Crystal, Space group, System, Functional, Remark, Computed band gap Eg [eV], observed
yttrium aluminum sulfide Y₃AlS, R3̄m, -, DFT (LDA), -, 0.00, -
Sn4PtS8Se2, Cm, "sheet, 2 layers", HSE06+D3(BJ), -, 2.00, -
yttrium platinum aluminum silicide Y₃PtAl₃Si₂, P6̄2m, "(101̄0) facet, 17.8 Å thick film", DFT (LDA), -, 0.00, -
lutetium silver telluride LuAgTe₂, P4̄2₁m, "(100) facet, 6.9 Å thick film", DFT-PBEsol, -, 1.30, -
HfS2, R-3m, "sheet, 3 layers", HSE12, -, 2.28, bulk HfS2 (P-3m1): band gap 1.9 eV
tin sulfide Sn₅S₆, C2/m, "(110) facet, 11.8 Å thick film", HISS, "doubtful: the cells may differ in a second way, such as a distortion that only some of them made, so their differences needn't come from the stated change", 1.65, -
molybdenum(IV) telluride (MoTe₂), P6̄m2, "2D form, number of layers: 1", rVV10, -, 1.03, "MoTe2 (phase not stated): optical gap 1.1 eV (monolayer, approximate optical transition energy)"
nickel (Ni), -, "(111) facet, 6.0 Å thick film", DFT-PBEsol, -, 0.00, "bulk Ni (Fm-3m): band gap 0 eV (a metal, no gap)"
intermetallic Co₂Pt₂Ni₃ (112̄0), R3m, 3.9 Å thick film, PBEsol+DMFT, -, 0.00, -
ZrAg5, P4/mmm, -, DFT-HSE06, -, 0.00, -
calcium hafnium oxide Ca₂HfO₄, Pbam, -, DFT-HSE06, -, 5.50, -
zirconium titanium nitride ZrTiN₂, I4₁/amd, "(001) facet, 10.9 Å thick film", DFT-HSE06, -, 0.00, -